First-principles data

Tl2ZnSnSe4 (I-42m, No. 121); MS-PBEl; calculated smallest direct gap: 0.798 eV
Ca4SbS2Cl (I4/mmm, No. 139), in the Ca4AsS2Cl lattice; TPSSh; calculated smallest direct gap: 1.659 eV
C8H4N2 (P21/c), at 4.5 GPa; LDA; calculated smallest direct gap: 2.723 eV
C10O10Mn2 (C2/c, No. 15), in the C10O10Tc2 lattice; HSE06; calculated smallest direct gap: 3.792 eV
BaSiO3 (P212121), -3.6% biaxial strain in the (100) plane; GLLB-SC; calculated smallest direct gap: 8.889 eV
rock-salt RbH (Fm-3m, No. 225); HSE06@PBE; calculated smallest direct gap: 3.863 eV; vs experiment: optical gap 4.91 eV (at an unstated temperature, by optical transmission)
Ba2La2Cu2Se3S3 (Pm, No. 6), biaxially strained by +4.5% in the (001) plane, cell otherwise fixed; HSE06; calculated smallest direct gap: 1.958 eV; energy relative to the unstrained cell: 35.42 meV/atom; mean in-plane stress, positive in tension: 4.019 GPa
SrMgSCl2 (P2/m, No. 10); SOGGA11-X; calculated smallest direct gap: 6.029 eV
ZnSiO3 (R32, No. 155), -0.5% (0001) biaxial strain; HSE06@PBE; calculated smallest direct gap: 5.781 eV
NaCuBi2O2Se2 (P-4m2, No. 115); sX-LDA; calculated smallest direct gap: 1.539 eV
CuAlTe2 (I-42d), +1.5% biaxial strain in the (001) plane; HSE06; calculated smallest direct gap: 2.113 eV; hole mass (harmonic mean over directions): 0.311 m_e; energy relative to the unstrained cell: 2.634 meV/atom; mean in-plane stress, positive in tension: 0.922 GPa; vs experiment: unstrained CuAlTe2 (chalcopyrite, I-42d): band gap 2.06 eV (300 K)
CuAg5As2S8 (C2, No. 5), at a pressure of 2 GPa; r²SCANh; calculated smallest direct gap: 1.474 eV
KAuSe2O8 (P-1, No. 2), in the KAuS2O8 lattice; HSE06; calculated smallest direct gap: 3.861 eV; median energy of the optical transitions: 9.308 eV
SrCaS2O8 (R-3, No. 148); HSE12; calculated smallest direct gap: 8.611 eV
InGeP (P3m1); r²SCAN; calculated smallest direct gap: 0.301 eV
La4Cu4O4SSe3 (P4mm, No. 99); HSE06; calculated smallest direct gap: 2.800 eV; hole mass (harmonic mean over directions): 0.641 m_e
In3GaAl6As6Sb4 (C2, No. 5), ε = +2% along [100], all other strain components zero; PBEsol; calculated smallest direct gap: 0.505 eV
C6H8P2O4S (P21/m, No. 11); HSE06+D3; calculated smallest direct gap: 2.246 eV
HfZrTiSe6 (P312, No. 149), +1.5% (0001) biaxial strain; HSE06+D3; calculated smallest direct gap: 1.460 eV; energy relative to the unstrained cell: 4.399 meV/atom; mean in-plane stress, positive in tension: 1.986 GPa
Sr2LaNbO6 (C2/m); r²SCAN0; calculated smallest direct gap: 6.041 eV
C4H16B5NO11 (P1, No. 1), +0.75% (001) biaxial strain; HSE12; calculated smallest direct gap: 7.692 eV
Ta2O5 (Pbam, No. 55); HSE06@PBE; calculated smallest direct gap: 4.862 eV; vs experiment: Ta2O5 (Amm2): band gap 4.0 eV (powder, diffuse reflectance)
Zn2Cd2SSeTe2 (Amm2, No. 38); HSE06@PBE; calculated smallest direct gap: 1.332 eV
Sc2GeBr2 (R-3m, No. 166); HSE06+D3(BJ); calculated smallest direct gap: 1.077 eV
MgGa2Se2S2 (C2, No. 5); DD-r²SCANH; calculated smallest direct gap: 3.078 eV
K2S3 (Cmc21, No. 36), uniaxial strain ∥ [100]: +2.4%; GW (G0W0 from r²SCAN); calculated smallest direct gap: 3.265 eV
SnSiN2 (Ima2, No. 46); HSE06; calculated smallest direct gap: 2.236 eV
YCuS2 (R-3m, No. 166); B1WC; calculated smallest direct gap: 3.602 eV
Ba3ZnSe4 (R-3c, No. 167); WC; calculated smallest direct gap: 1.708 eV
LiBaSbICl5 (P1, No. 1); DD-r²SCANH; calculated smallest direct gap: 4.728 eV
Zn5In2Se8 (I-4m2); HSE06; calculated smallest direct gap: 1.905 eV
BeCu2GeS4 (I-4, No. 82), -1.5% (001) biaxial strain; PBEsol; calculated smallest direct gap: 1.100 eV